DFT results

Compound  Symmetry  System  measured  Method  Remark  Work function φ [eV]
Mo2S2SeTe  -  Se-site As (As_Se) in a sheet, dopant: As, 25%  -  PBE  doubtful  4.86
orthorhombic FeTeS(100) slab  Pmn21  3.6-Å-thick slab  -  PBE  doubtful  4.65
CeS  Fm-3m  (110) surface, 16.1 Å film  CeS (phase not stated): work function = 3.66 eV (1500 K, thermionic emission)  r2SCAN  -  2.36
hexagonal TiWN2(11-20) slab  P-6m2  7.1-Å-thick slab  -  PBEsol  -  4.33
orthorhombic HfTaSi(110) slab  Fmmm  4.5-Å-thick slab  -  PBE  -  3.96
tetragonal CoCuAl2(110) slab  P4/mmm  8.2-Å-thick slab  -  LDA  doubtful  4.76
Ta2NbP3  -  (10-10) film, about 10 Å thick ({11-20} on the underlying hexagonal axes)  -  optB86b-vdW  -  4.39
PdNiGe  Pmn21  (100) surface, 3.9 Å film  -  r2SCAN  -  4.76
rhombohedral NiAgAl2(11-20) slab  R-3m  8.4-Å-thick slab  -  PBEsol  -  4.36
hcp Ni(0001) slab  P63/mmc  12.1-Å-thick slab  Ni (fcc, Fm-3m): work function = 5.15 eV  r2SCAN  doubtful: the cells may be in different spin or electronic states, so their differences needn't come from the stated change  5.26
trigonal HfTi2C3(10-10) slab  P-3m1  8.2-Å-thick slab  -  revPBE  -  3.51
orthorhombic NiGe(100) slab  -  8.0-Å-thick slab  -  PBE  -  4.61
rhombohedral NbSe2  R-3m  atomically thin sheet, layer count 2  NbSe2 (P63/mmc): work function = 5.9 eV  optB88-vdW  -  5.20
tetragonal SrAl4(100) slab  I4/mmm  8.8-Å-thick slab  SrAl4 (body-centred tetragonal, I4/mmm): work function = 3.05 eV (film, (001) face, UPS secondary electron cutoff)  LDA  -  3.88
TiAlN2  P3m1  (11-20) surface, 7.9 Å film  -  PBEsol  -  3.22
orthorhombic ZrPtSi2(100) slab  Pmn21  8.2-Å-thick slab  -  BLYP  -  3.80
monoclinic Pt2GeSi(010) slab  P21/m  5.5-Å-thick slab  -  rSCAN  -  4.91
ZrN  P63/mmc  (10-10) surface, 5.5 Å film  ZrN (Fm-3m): work function = 3.9 eV  PBEsol  -  2.81
full-Heusler Co2FeSi(110) slab  -  6.0-Å-thick slab  -  LDA  -  4.76
Bi-I(11-20) slab  -  11.4-Å-thick slab  Bi (R-3m): work function = 4.17 eV (contact potential)  RPBE  -  4.10
ScNbS4  P2/m  sheet, 2 layers  -  rev-vdW-DF2  -  6.27
Cu(111) slab  -  12.4-Å-thick slab  work function = 4.86 eV (single crystal, (111) face, photoelectric)  r2SCAN  -  4.90
tetragonal PdZnAl4(100) slab  I422  9.3-Å-thick slab  -  LDA  -  4.26
monoclinic WVS4  C2/m  atomically thin sheet, layer count 4  -  PBE+rVV10L  -  5.92
tetragonal MnFeGe4(100) slab  I422  5.9-Å-thick slab  -  PBE  -  4.25
tetragonal ScGaAl2P4(110) slab  P4/mmm  12.9-Å-thick slab  -  r2SCAN  -  4.63
rutile VO2  P42/mnm  (001) surface, 7.0 Å film  VO2 (P21/c): work function = 4.81 eV  WC  -  4.53
rhombohedral TiWC2(11-20) slab  R-3m  9.1-Å-thick slab  -  r2SCAN+rVV10  -  4.25
rhombohedral RhPt(11-20) slab  R-3m  6.8-Å-thick slab  -  PBEsol  -  5.01
orthorhombic TaPtAl2(010) slab  Pmc21  5.7-Å-thick slab  -  PBEsol  -  4.02
HfSn2Te5Se  -  atomically thin sheet  -  PBEsol  doubtful  5.23
CaMg  -  (11-20) surface slab, ~7 Å thick ({110} of the parent cubic lattice), outermost Ca replaced by Li  -  PBE  -  3.25